Computed values

BeGeN2 in I-42d / LDA / mean electron mass: 0.36 electron masses
Ca3Zn2P4 (calcium zinc phosphide) in No. 12 / r2SCAN+rVV10 / calculated band gap: 0.00 eV
paramontroseite VO2 in Pnma, -1% biaxial strain in the (001) plane / MACE-MPA-0 (machine-learned potential) / energy relative to the unstrained cell: 1.971 meV/atom / mean in-plane stress, positive in tension: -2.753 GPa
TiNbGeC in No. 187 / PET-OMat-S (machine-learned potential) (remark: without LO-TO splitting) / top optical phonon: 621 cm⁻¹
ZnGeO3 in Amm2 / HSE (remark: without LO-TO splitting) / top optical phonon: 863 cm⁻¹
Be2F3I in Cm / HSE06+BSE / binding energy of the lowest direct exciton: 1.773 eV / energy of the lowest bright exciton: 4.634 eV / refractive index at 589 nm with excitons: 1.637
ThSe2Cl2 in No. 12 / rVV10 / volume: 29.6 Å³ per atom
La2InGaO6 (lanthanum indium gallium oxide) in No. 148 / GGA-PBEsol / lowest optical phonon at the zone centre (negative if imaginary): 36.58 cm⁻¹
PdGaTe4 in P-1 / GGA-PBEsol / lattice constant a: 4.078 Å / lattice constant b: 6.596 Å / lattice constant c: 6.622 Å / density: 7.647 g/cm³ / mean distance to the nearest neighbour: 2.715 Å / mean distance from Ga to its 6 nearest neighbours: 2.802 Å
Cu2SnS3 (copper tin sulfide) in No. 44 / HISS (remark: doubtful) / calculated smallest direct gap: 1.156 eV
LuVO4 (lutetium vanadium oxide) in No. 63 / SevenNet-0 (machine-learned potential) / volume: 14.7 Å³ per atom [expt.: LuVO4 (I41/amd): volume 12.80 Å³/atom (298 K, diffraction)]
TiTaInC (titanium tantalum indium carbide) in No. 186 / GGA-PBEsol / resistivity at 300 K: 22.0 μΩ cm
intermetallic Mo2NbIr in No. 131 / r2SCAN+SOC / density of states within about 0.2 eV of the Fermi level: 1.130 states/eV per atom
Ca3BeN2O in P4/mmm, on the lattice of Sr3BeN2O / GGA-PBEsol (remark: without LO-TO splitting) / top optical phonon: 1067 cm⁻¹
HgZnSeS in Cc, +1.2% uniaxial strain along [010] / GGA-PBEsol (remark: without LO-TO splitting) / top optical phonon: 306 cm⁻¹
GaAl3N3As in No. 156, -2.4% biaxial (0001) strain at constant perpendicular cell length / r²SCAN (remark: doubtful) / energy relative to the unstrained cell: 16.81 meV/atom
In4P2AsSb in P3m1, at 4 GPa / GFN1-xTB (tight binding) (remark: without LO-TO splitting) / top optical phonon: 370 cm⁻¹
intermetallic Zr6IrPd in No. 139 / r2SCAN+SOC / volume: 20.5 Å³ per atom
PbZn3Se3Te in No. 25 / GGA-PBEsol / energy of formation: -0.45 eV per atom
intermetallic PdRhCo3 in No. 65 / LDA / net moment: 1.12 μB per atom
Hf2Ti4CN5 in No. 156 / GGA-PBEsol / calculated band gap: 0.00 eV
HfZrRuZn in I4/mmm / HSE / calculated band gap: 0.00 eV
intermetallic LaHg3Al in No. 107, +1% (001) biaxial strain / WC / calculated band gap: 0.00 eV
Be3ZnSeTe3 in No. 6, +2% (100) biaxial strain / HISS+SOC / volume: 23.1 Å³ per atom
Sc8Zr2ZnHg in I4/mmm / BEEF-vdW / volume: 23.0 Å³ per atom
CsCdAs (cesium cadmium arsenide) in No. 12 / r²SCAN / density: 4.821 g/cm³ / mean distance to the nearest neighbour: 3.017 Å / lattice constant a: 15.00 Å / lattice constant b: 4.531 Å / lattice constant c: 6.666 Å / β of the conventional cell: 103.1 °
Sr2Sc2Si2O in I4/mmm, on the lattice of Ca2Sc2Si2O / HSE / calculated band gap: 0.00 eV
CsGeSb in P3m1 / MACE-MPA-0 (machine-learned potential) / elastic constant C44: 18.78 GPa / Poisson's ratio (Hill average): 0.287 / longitudinal speed of sound in a polycrystal: 3.247 km/s / transverse speed of sound in a polycrystal: 1.773 km/s / elastic Debye temperature: 178.4 K
wurtzite InP, -1.5% (10-10) biaxial strain / TASK / calculated smallest direct gap: 1.923 eV [expt.: InP (P63mc): band gap 1.42 eV (nanostructure, 300 K, photoluminescence)]
InAl3As2Sb2 in No. 160, +3% (0001) biaxial strain / DD-r2SCANH / calculated band gap: 1.07 eV
Cd3Zn3O2Te4 in No. 8 / GGA-PBEsol / density of states within about 0.4 eV of the Fermi level: 0.165 states/eV per atom
Sc3GeTe2 in No. 164, at the lattice parameters of Y3GeTe2 / r²SCAN / resistivity at 300 K: 62.9 μΩ cm